Computed values

We ran SCAN on ordered Hf$_{0.5}$Ti$_{2.5}$Si$_2$ (space group P4/m) (remark: doubtful: it includes the strain energy of another functional's geometry) and found that its formation energy is -0.8 eV per atom.
When Se$_5$Sn$_6$ (space group C2/m) is calculated with MACE-MPA-0 (machine-learned potential), the formation energy is -0.3 eV per atom.
As measured, NaTaO3 (orthorhombic perovskite, Pnma) has a formation enthalpy of -1378 kJ/mol (powder, 298 K, oxide melt solution calorimetry with thermochemical cycle). We ran PBEsol on NaTaO3 (space group Cmcm) and found that its formation energy is -2.7 eV per atom.
We ran HSE06 on Li$_9$NTe$_3$ (space group Pm-3m) and found that its formation energy is -0.9 eV per atom.
When Ni$_2$Sb$_2$SrZr (space group R3m) is calculated with revTPSS (remark: doubtful: it includes the strain energy of another functional's geometry), the formation energy is -0.7 eV per atom.
When C$_3$Hf$_5$SiTa (space group P3m1) is calculated with HSE06 (remark: doubtful: it includes the strain energy of another functional's geometry), the formation energy is -0.6 eV per atom.
We ran r²SCAN on CePt$_2$Zn$_3$ (space group P6/mmm) and found that its formation energy is -0.7 eV per atom.
We ran LDA on F$_6$OsPb (space group R-3m) (remark: doubtful: it includes the strain energy of another functional's geometry) and found that its formation energy is -2.1 eV per atom.
When Ag$_2$Ni$_6$Pb$_{11}$Sn (space group Pm) is calculated with LDA (remark: doubtful: it includes the strain energy of another functional's geometry), the formation energy is 0.2 eV per atom.
When Mn2Nb2Cr3Ru (space group Pmmm) is calculated with PBEsol (remark: doubtful), the formation energy is 0.1 eV per atom.
When Mo$_3$NbSe$_6$Te$_2$ (space group P3m1) is calculated with r2SCAN+D3(BJ), the formation energy is -0.7 eV per atom.
We ran PET-OMat-S (machine-learned potential) on Cu$_7$W (space group Fm-3m) and found that its formation energy is 0.3 eV per atom.
When CsFeO2 (space group Fd-3m) is calculated with LDA (remark: not the ground state; doubtful: it includes the strain energy of another functional's geometry), the formation energy is -1.5 eV per atom.
When Ge$_2$MnNiY (space group I-4m2) is calculated with PBEsol, the formation energy is -0.6 eV per atom.
When WS$_3$ (tungsten(VI) sulfide) (space group Pm-3m) is calculated with TM, the formation energy is 0.1 eV per atom.
We ran r²SCAN on Ru8Ag (space group I4/mmm) (remark: doubtful: it includes the strain energy of another functional's geometry) and found that its formation energy is 0.2 eV per atom.
We ran MACE-MPA-0 (machine-learned potential) on Cu$_3$MoTi$_4$ (space group P4/mmm) and found that its formation energy is -0.1 eV per atom.
When AlHfPdPt (space group F-43m) is calculated with r²SCAN, the formation energy is -1.0 eV per atom.
When In$_2$MgSe$_3$SiTe (space group Cm) is calculated with HSE06 (remark: doubtful: it includes the strain energy of another functional's geometry), the formation energy is -0.6 eV per atom.
We ran LDA on Au$_4$In$_3$Sb$_2$Sn$_3$ (space group R3m) (remark: doubtful: it includes the strain energy of another functional's geometry) and found that its formation energy is -0.1 eV per atom.
When ScSbY2O6 (space group R3) is calculated with HSE06 (remark: doubtful: it includes the strain energy of another functional's geometry), the formation energy is -3.0 eV per atom.
We ran r²SCAN on BiCsGeI$_6$ (space group P312) and found that its formation energy is -0.9 eV per atom.
When NaO$_5$PSn (space group C2/c) is calculated with LDA (remark: doubtful: it includes the strain energy of another functional's geometry), the formation energy is -2.4 eV per atom.
We ran PBEsol on C$_2$Hf$_3$S$_2$Sc (space group P3m1) and found that its formation energy is -1.5 eV per atom.